Simulation summary

PET-OMat-S (machine-learned potential) gives CoCuAl2 [Imm2] a lowest optical-branch frequency at the BZ center (negative for an imaginary mode) of 162.9 cm^-1. r2SCAN+D3(BJ) predicts that In3GaGe4O14 [R-3m] (remark: doubtful: the cell and its end members may not have kept one structure) has an alloy formation enthalpy from the Fd-3m parent compounds In2Ge2O7 and Ga2Ge2O7 of -6.385 meV/atom. r2SCAN+D4 predicts that LaLu3S4F4 [Imm2] has an electron effective mass of 0.43 m_e. HISS gives CaPd2PGe [I4mm] a density of states within about 0.2 eV of the Fermi energy of 0.323 states/eV per atom. SG4 predicts that Nb4SiGeC2 [P-6m2] has a density of states within about 0.2 eV of the Fermi energy of 0.386 states/eV per atom. r2SCAN predicts that GaAl4As5 [Imm2] has a cell volume per atom of 22.9 Å3/atom. r2SCAN predicts that Mg2Co3As [R-3m] (remark: without LO-TO splitting) has a highest optical phonon frequency at Γ of 354 cm^-1. HSE06 predicts that CaLaNiCu [Amm2] has a theoretical band gap Eg of 0.00 eV. r2SCAN predicts that AgTlI2 [I4/mcm] has a theoretical direct band gap of 1.917 eV. LDA gives NaGaSTe [P-3m1] (lattice parameters set to InGaSTe values) a density of states within about 0.2 eV of the Fermi energy of 0.678 states/eV per atom. PBEsol predicts that Ag2CdTiS2Se2 [Fmm2] has a theoretical direct band gap of 0.863 eV. r2SCAN gives CaMo2O4 [I41/amd] (+1.2% uniaxial strain along [100]) a cell volume per atom of 12.1 Å3/atom. r2SCAN+D3(BJ) predicts that SrYAl3Ga [R3m] has a formation energy from the elements of -0.44 eV/atom. r2SCAN predicts that TiMoIr3Co3 [P-4m2] has a formation energy from the elements of -0.27 eV/atom. HSE12 gives RuCu4Al5 [P4/mmm] a theoretical band gap Eg of 0.00 eV. PET-MAD-S 1.6 (machine-learned potential) predicts that HfGe [Pnma] has a cell volume per atom of 18.1 Å3/atom. HSEsol+SOC gives CuBiOTe [P4/nmm] a theoretical band gap Eg of 0.24 eV. When it is measured, the band gap is 0.4 eV (optical measurement). HSE12s predicts that Cr6PdPtN2 [Fm-3m] has a theoretical band gap Eg of 0.00 eV. MACE-MPA-0 (machine-learned potential) gives HfCuSn [P63mc] (ε_[1-100] = +1%, uniaxial) a cell volume per atom of 18.7 Å3/atom. PET-OMat-S (machine-learned potential) gives ZnNb2B6 [P6/mmm] a formation energy from the elements of -0.32 eV/atom. HSE12s gives Ti6TaMoGe4 [C2/m] a cell volume per atom of 15.6 Å3/atom. r2SCAN+SOC predicts that La2PdCu [Fm-3m] has a formation energy from the elements of -0.44 eV/atom. PET-OMAD-S (machine-learned potential) gives CaMgRh2N2 [P4/mmm] a formation energy from the elements of -0.43 eV/atom. r2SCAN+rVV10 predicts that HfWSe2Te2 [P-6m2] (lattice parameters set to VWSe2Te2 values) (remark: without LO-TO splitting) has a highest optical phonon frequency at Γ of 292 cm^-1.